Simulation summary

- InAl2GaO6 [No. 146]: PBEsol computed largest gap near EF 2.777 eV, computed energy separation between the highest filled and lowest empty states 2.777 eV
- In3AlAs4 [No. 160], neutral antisite Al on the As sublattice (Al(As)) (site 4 of 4), 32-atom cell: LAK computed largest gap near EF 0.276 eV, computed energy separation between the highest filled and lowest empty states 0.000 eV
- B2NP [R3m], neutral H interstitial, 28-atom cell: mBJ computed largest gap near EF 0.972 eV, computed energy separation between the highest filled and lowest empty states 0.000 eV
- Cd2SSe [No. 115], Br-on-Se substitution (Br(Se)), 1 in 8: AM05 computed largest gap near EF 0.779 eV, computed energy separation between the highest filled and lowest empty states 0.000 eV
- WMoS2Se2 [P-6m2], neutral O interstitial, 24-atom cell: SCAN computed largest gap near EF 0.765 eV, computed energy separation between the highest filled and lowest empty states 0.765 eV; vs lab value: WMoS2Se2 (alloy, P63/mmc): optical gap 1.74 eV (nanostructure, UV-Vis absorbance)
- B2 CsH, neutral Cs self-interstitial (Cs(i)), 32-atom cell: PBE+D3(BJ) computed largest gap near EF 2.534 eV, computed energy separation between the highest filled and lowest empty states 0.000 eV; vs lab value: CsH (Fm-3m): band gap 4.4 eV (at zero pressure)
- GeHf3O8 [P-4m2], neutral Ge-on-Hf antisite (site 1 of 2), 24-atom cell: HSE06@PBE computed largest gap near EF 6.073 eV, computed energy separation between the highest filled and lowest empty states 6.073 eV
- KNa4Cl5 [No. 71], neutral H interstitial defect (H(i)), 30-atom cell: PBE0 computed largest gap near EF 4.459 eV, computed energy separation between the highest filled and lowest empty states 4.459 eV, total spin moment ms of the cell 1 μ_B, largest local spin magnetic moment μ_spin 0.347 μ_B
- Ge3Si [No. 115]: revPBE computed largest gap near EF 0.223 eV, computed energy separation between the highest filled and lowest empty states 0.223 eV
- TiSiC2 [No. 156], Al-on-Ti substitution (Al(Ti)), 1 in 9: PBEsol computed largest gap near EF 1.176 eV, computed energy separation between the highest filled and lowest empty states 0.000 eV
- ZnTe [No. 119], Cl-on-Te substitution (Cl(Te)), under +1.2% of biaxial strain in the (001) plane, 12.5% Cl: PBE computed largest gap near EF 0.495 eV, computed energy separation between the highest filled and lowest empty states 0.000 eV; vs lab value: undoped ZnTe (zincblende, F-43m): band gap 2.28 eV (300 K)
- GaAl2P3 [No. 1], Sn-on-Al substitution (Sn(Al)) (site 2 of 4), 1 in 8: PBE computed largest gap near EF 1.120 eV, computed energy separation between the highest filled and lowest empty states 0.000 eV
- MgZn2O3 [P21], neutral O interstitial, 24-atom cell: HSE06@PBE computed largest gap near EF 3.399 eV, computed energy separation between the highest filled and lowest empty states 3.399 eV; vs lab value: MgZn2O3 (alloy, P63mc): band gap 3.99 eV (film, optical transmission)
- Ge3Si3N8 [No. 6]: HSEsol computed largest gap near EF 4.944 eV, computed energy separation between the highest filled and lowest empty states 4.944 eV
- Ga4Se3S [No. 156], neutral antisite Se on the S sublattice (Se(S)), 32-atom cell: r2SCAN+D3(BJ) computed largest gap near EF 1.385 eV, computed energy separation between the highest filled and lowest empty states 1.385 eV
- 2H-MoS2 [No. 194], under +2% of biaxial strain in the (0001) plane: PBE0 computed largest gap near EF 1.877 eV, computed energy separation between the highest filled and lowest empty states 1.877 eV